Q: What does PBEsol give for Eu2H3Cl (space group P-3m1, #164) (+2.4% biaxial strain in the (0001) plane)?
A: The maximum site-projected spin moment is 6.666 Bohr magnetons, the elastic strain energy is 5.761 meV per atom and the ⟨σ∥⟩ (tension positive) is 2.517 GPa.

Task: estimate the PBEsol result for Mo5Ni4 (space group I4/mmm).
Answer: cell volume per atom 13 Å³/atom

Q: What does r2SCAN+D3(BJ) give for HfZr5N6 (space group P-62m)?
A: The cell volume per atom is 13 Å³/atom.

Task: estimate the r2SCAN+SOC result for Cu2ZnGaTe4 (space group Fmm2).
Answer: calculated electronic band gap 0.0 eV

Task: estimate the r2SCAN result for SeO3 (space group P6_322, #182).
Answer: cell volume per atom 9 Å³/atom
In experiments on SeO3 (P-421c), the volume is 15.32 Å³/atom (diffraction).

Q: What does HSE06 give for GaTi3C (space group Pm-3m, #221) (-3% biaxial strain in the (001) plane)?
A: The electronic density of states near the Fermi level (within about 0.2 eV) is 0.455 states/eV per atom, the elastic strain energy is 35.19 meV per atom and the ⟨σ∥⟩ (tension positive) is -14.22 GPa.

Task: estimate the evGW0@r2SCAN result for Ga2In3As2Sb3 (space group C2, #5).
Answer: calculated minimum direct energy gap 0.546 eV

Q: What does evGW0@r2SCAN give for AuCl3 (space group P2_1/c, #14) (+0.75% biaxial strain in the (001) plane)?
A: The calculated minimum direct energy gap is 3.677 eV and the median optical transition energy is 8.562 eV.